DFT results

ordered Sc0.5Al0.5N (P4/nmm); DFT-r2SCAN; mean atomic volume: 10.0 Å^3/atom
GaAl2P3 (Imm2); PET-OMAD-S+D3(BJ) (machine-learned potential); mean atomic volume: 19.8 Å^3/atom
LaNi2Si2 (I4/mmm); rSCAN; mean atomic volume: 16.2 Å^3/atom
wurtzite AlN (P6_3mc), ε_[1-100] = -1.5%, uniaxial; DFT-PBEsol; mean atomic volume: 10.4 Å^3/atom; vs expt.: unstrained AlN (P63mc): volume 10.43 Å³/atom (diffraction)